crystal, space group, system, method, remark, result, expt.
CdAl2Te4, I422, -, DFT (r2SCAN), -, ΔE_f -0.37 eV per atom, -
ordered In0.75Al0.25P0.75Sb0.25, #160, -, DFT-PBEsol, without LO-TO splitting, highest Γ-point phonon frequency 344 cm^-1, -
SiC, #12, -, GFN1-xTB (tight binding), -, atomic volume 11.6 Å3/atom, SiC (R3m): volume = 10.33 Å³/atom (diffraction)
BaCu2GeSe4, #23, (001)-plane biaxial strain: -1.5%, PET-MAD-S 1.6+D3(BJ) (machine-learned potential), without LO-TO splitting, highest Γ-point phonon frequency 279 cm^-1, -
CsInBr3, #225, in the CsInCl3 lattice, hybrid DFT (HSE06), doubtful: the result may owe much to the strain of another method's geometry, theoretical VBM–CBM gap 0.00 eV, -
Ba2CN2BrI, #8, 1.5 GPa, DFT (r2SCAN), -, unit-cell edge length a 10.57 angstrom; lattice parameter b 4.690 angstrom; cell parameter along the c axis 7.785 angstrom; density ρ 4.512 g/cm³; mean NN distance 2.272 angstrom; minimum distance from Br to its nearest neighbors 3.320 angstrom, -
ordered ScRhTe0.75S0.25, #215, -, DFT (r2SCAN), -, ΔE_f -1.17 eV per atom, -
MgPd2Ag3, #191, -, DFT (r2SCAN), -, lowest q = 0 optical phonon frequency ν_opt (minus sign if imaginary) -60.99 cm^-1, -
CsYTe2, #164, -, AM05, -, ΔE_f -1.36 eV per atom, -
Sc3Sn, #194, -, DFT (r2SCAN), -, theoretical VBM–CBM gap 0.00 eV, -
W2IrRu, #139, -, hybrid DFT (HSE06), without LO-TO splitting, highest Γ-point phonon frequency 221 cm^-1, -
CrTiAs2, #164, -, optPBE-vdW, -, theoretical VBM–CBM gap 0.00 eV, -
SbAsO4, #109, -, hybrid DFT (HSE06), -, ΔE_f -1.09 eV per atom, -
ordered Mg0.75Hg0.25S0.5Se0.5, #160, -, DFT-PBEsol, -, lowest q = 0 optical phonon frequency ν_opt (minus sign if imaginary) 27.15 cm^-1, -
InAl4N2As3, #160, -, PET-OMat-S (machine-learned potential), -, B_0 82 GPa, -
ordered InSBr0.5I0.5, #8, -, rVV10, -, electron band mass 0.19 m_0, -